Simulation summary

We ran DFT-HSE06 on intermetallic YZn3Ru2 (Cmmm, #65) and found that its density of states within about 0.2 eV of the Fermi level is 0.467 states/eV per atom, its shear modulus (Hill average) is 55.48 GPa, its Young's modulus (Hill average) is 145.4 GPa, its Poisson's ratio (Hill average) is 0.310, its longitudinal speed of sound in a polycrystal is 4.989 km/s and its transverse speed of sound in a polycrystal is 2.617 km/s.
We ran WC on molybdenum nitride (Mo2N) (P-31m, #162) (in the Nb2N lattice) and found that its density of states within about 0.2 eV of the Fermi level is 0.711 states/eV per atom.
We ran AM05 on TiMo3CN3 (P3m1, #156) (remark: doubtful: the average over energy may be far from the value at the Fermi level itself, and can even change the other way) and found that its density of states within about 0.2 eV of the Fermi level is 0.420 states/eV per atom.
We ran DFT-r2SCAN on FeAsSiO (P4mm, #99) (remark: not the ground state; doubtful: the run may have ended in a false, metastable or unconverged electronic or spin state) and found that its density of states within about 0.2 eV of the Fermi level is 0.703 states/eV per atom.
We ran DFT (LDA) on intermetallic Ru2CuAl3 (Amm2, #38) and found that its density of states within about 0.2 eV of the Fermi level is 0.437 states/eV per atom.
When intermetallic VW3 (Immm, #71) is calculated with HSEsol+SOC, the density of states within about 0.2 eV of the Fermi level is 0.285 states/eV per atom and the mean Fermi velocity is 8.122 10⁵ m/s.
We ran DFT-HSE06 on intermetallic Ir5Ni (P4/mmm, #123) (+1% (110) biaxial strain) and found that its density of states within about 0.2 eV of the Fermi level is 0.678 states/eV per atom, its energy relative to the unstrained cell is 5.424 meV/atom and its mean in-plane stress, positive in tension is 6.216 GPa.
When intermetallic LaAu2ZnAl2 (P-3m1, #164) is calculated with WC, the density of states within about 0.2 eV of the Fermi level is 0.533 states/eV per atom.
We ran SCAN+rVV10 on scandium gallium nitride (Sc6Ga2N) (Fm-3m, #225) and found that its density of states within about 0.2 eV of the Fermi level is 0.902 states/eV per atom.
When FeAl (Imma) (+3% biaxial strain in the (001) plane, other dimensions held) is calculated with DFT-HSE06 (remark: doubtful: it relaxed to a cell whose proportions differ from the given one's by over 8%), the density of states within about 0.2 eV of the Fermi level is 0.321 states/eV per atom, the spin polarisation near the Fermi level is -48.45 %, the largest spin moment on one atom is 2.922 μB, the energy relative to the unstrained cell is 18.43 meV/atom and the mean in-plane stress, positive in tension is 6.842 GPa. In experiments on unstrained FeAl (Pm-3m), the ordered moment is 0 μB (for Fe).
When BaPdNiAl (R3m) is calculated with BEEF-vdW, the density of states within about 0.2 eV of the Fermi level is 0.538 states/eV per atom and the mean Fermi velocity is 4.362 10⁵ m/s.
We ran LDA (VWN) on Hf4Ru (I4/m) (at 6 GPa) and found that its density of states within about 0.2 eV of the Fermi level is 1.059 states/eV per atom.
When CaGeO (P4/nmm, #129) (in the CaGeN lattice) is calculated with DFT (LDA), the density of states within about 0.2 eV of the Fermi level is 0.263 states/eV per atom.
We ran WC on titanium gallium nitride (Ti7GaN2) (Fm-3m, #225) and found that its density of states within about 0.2 eV of the Fermi level is 1.024 states/eV per atom.
When Sc2SbSe (P4/mmm, #123) (in the In2SbSe lattice) is calculated with MS-B86bl, the density of states within about 0.2 eV of the Fermi level is 0.560 states/eV per atom and the mean Fermi velocity is 4.682 10⁵ m/s.
We ran TPSS on intermetallic TiFeCoIn (F-43m, #216) and found that its density of states within about 0.2 eV of the Fermi level is 0.296 states/eV per atom and its mean Fermi velocity is 1.948 10⁵ m/s.
When strontium gold tin silicide (SrAuSn2Si) (I4mm, #107) is calculated with MS1, the density of states within about 0.2 eV of the Fermi level is 0.224 states/eV per atom.
When GeSiC (P3m1, #156) is calculated with DFT-PBEsol, the density of states within about 0.2 eV of the Fermi level is 0.206 states/eV per atom, the Drude plasma energy (mean over directions) is 4.652 eV, the Drude plasma energy (in the basal plane) is 4.890 eV, the Drude plasma energy (along c) is 4.135 eV, the resistivity times mean free path, ρλ (mean over directions) is 17.75 10⁻¹⁶ Ω m² and the resistivity times mean free path, ρλ (in the basal plane) is 16.74 10⁻¹⁶ Ω m².
We ran rev-vdW-DF2 on HfNi4 (I4/m) and found that its density of states within about 0.2 eV of the Fermi level is 1.090 states/eV per atom.
We ran OFR2 on cadmium platinum tin oxide (CdPtSn2O6) (Cmmm, #65) (at a pressure of 3 GPa) and found that its density of states within about 0.2 eV of the Fermi level is 0.070 states/eV per atom.
We ran DFT-PBEsol on copper oxide (CuO) (P4_2/mmc, #131) and found that its density of states within about 0.2 eV of the Fermi level is 0.559 states/eV per atom, its mean Fermi velocity is 2.962 10⁵ m/s, its shear modulus (Hill average) is 23.10 GPa, its Young's modulus (Hill average) is 66.25 GPa, its elastic constant C11 is 222.2 GPa and its elastic constant C12 is 91.74 GPa. In experiments on CuO (C2/c), the shear modulus is 47 GPa (polycrystal, measured elastic data extrapolated to full density) and the Young's modulus is 125 GPa (polycrystal, measured elastic data extrapolated to full density).
We ran AM05 on NaCl-type GaTe and found that its density of states within about 0.2 eV of the Fermi level is 0.396 states/eV per atom and its mean Fermi velocity is 11.53 10⁵ m/s.
We ran DFT-HSE06 on intermetallic MgMnCo2 (P4/mmm, #123) (-1.5% (001) biaxial strain) (remark: doubtful: it relaxed to a cell whose proportions differ from the given one's by over 8%) and found that its density of states within about 0.2 eV of the Fermi level is 0.406 states/eV per atom, its spin polarisation near the Fermi level is -29.33 %, its largest spin moment on one atom is 4.093 μB, its energy relative to the unstrained cell is 2.332 meV/atom and its mean in-plane stress, positive in tension is -1.781 GPa.
We ran rev-vdW-DF2 on HfWSi2C4 (P3m1) and found that its density of states within about 0.2 eV of the Fermi level is 0.335 states/eV per atom.
When intermetallic CaIrSn (P4/nmm, #129) (+3% equibiaxial strain in (001), other strain components zero) is calculated with r2SCAN+SOC, the density of states within about 0.2 eV of the Fermi level is 0.563 states/eV per atom, the energy relative to the unstrained cell is 22.90 meV/atom and the mean in-plane stress, positive in tension is 4.936 GPa.
We ran DFT-PBEsol on intermetallic WRu2Zn (Fm-3m, #225) and found that its density of states within about 0.2 eV of the Fermi level is 0.155 states/eV per atom and its mean Fermi velocity is 5.222 10⁵ m/s.
When intermetallic W2Mo4RuIr (Pmmm, #47) is calculated with DFT-r2SCAN, the density of states within about 0.2 eV of the Fermi level is 1.026 states/eV per atom.
We ran DFT-HSE06 on intermetallic Ni3Sn (P6_3/mmc, #194) (+1.6% (10-10) biaxial strain) and found that its density of states within about 0.2 eV of the Fermi level is 0.327 states/eV per atom, its energy relative to the unstrained cell is 6.140 meV/atom and its mean in-plane stress, positive in tension is 4.798 GPa.
When intermetallic CuNiZn2 (P4/mmm, #123) is calculated with r2SCAN+rVV10, the density of states within about 0.2 eV of the Fermi level is 0.382 states/eV per atom and the mean Fermi velocity is 6.984 10⁵ m/s.
We ran DFT-HSE06 on intermetallic Ni2AgIn (P4/mmm, #123) and found that its density of states within about 0.2 eV of the Fermi level is 0.219 states/eV per atom, its shear modulus (Hill average) is 56.35 GPa, its Young's modulus (Hill average) is 148.4 GPa, its elastic constant C11 is 206.4 GPa, its elastic constant C12 is 76.06 GPa and its elastic constant C13 is 120.8 GPa.
We ran DFT-PBEsol on Nb3Si5As (C2, #5) and found that its density of states within about 0.2 eV of the Fermi level is 0.323 states/eV per atom, its shear modulus (Hill average) is 141.9 GPa, its Young's modulus (Hill average) is 337.6 GPa, its Poisson's ratio (Hill average) is 0.190, its longitudinal speed of sound in a polycrystal is 7.707 km/s and its transverse speed of sound in a polycrystal is 4.770 km/s.
We ran mBEEF on intermetallic Ni2CuGa3 (P-3m1, #164) (in the Ni2CuAl3 lattice) and found that its density of states within about 0.2 eV of the Fermi level is 0.276 states/eV per atom.